Calculated properties

rVV10 predicts that CaAuB (#187) has an atomic volume of 19 Å³/atom. PET-OMat-S (machine-learned potential) predicts that ordered Cs₀.₂K₀.₄Rb₀.₄F (#12) (-3% uniaxial strain along [001]) has an atomic volume of 23 Å³/atom. LAK gives dicobalt boride (#140) (at 8 GPa) a total magnetic moment per atom of 0.9 μ_B/atom. Experiment gives Co2B (I4/mcm) at ambient pressure a saturation moment per atom of 0.5222 μB (single crystal, easy-axis spontaneous magnetization from Arrott-Belov plots). r2SCAN+rVV10 gives NaMoTl₂F₆ (#225) (+1% biaxial strain in the (111) plane) a theoretical E_gap of 1.7 eV. r2SCAN+rVV10 gives PdCo₈ (#139) (+1% biaxial strain in the (001) plane) an electronic density of states near the Fermi level (within about 0.2 eV) of 0.725 states/eV per atom, a spin polarization around the Fermi energy of -63.90 %, a largest local magnetic moment (spin contribution) of 1.978 Bohr magnetons, an energy relative to the unstrained structure of 1.437 meV atom⁻¹ and an average of the two in-plane principal stresses (tension taken as positive) of 1.968 GPa. hybrid DFT (HSE06) gives Ag₂TeI₄ (#87) (+1.6% biaxial strain in the (100) plane) a theoretical direct gap E_g,dir of 2.478 eV, an energy relative to the unstrained structure of 1.134 meV atom⁻¹ and an average of the two in-plane principal stresses (tension taken as positive) of 0.270 GPa. DFT (PBEsol) gives Cd2Mg3ZnO6 (P1) an electron effective mass m* of 0.23 m_e. DFT (PBEsol) gives Ti₂AgCu (#99) a lowest optical phonon frequency at Γ (imaginary shown as negative) of 153.9 cm⁻¹, a basal-plane ρ_e-ph at 300 K of 16.01 μΩ cm, a ρ_c (phonon-limited, 300 K) of 23.95 μΩ cm, a dimensionless electron–phonon coupling λ_el-ph of 0.261 and an electron MFP at 300 K of 7.150 nm.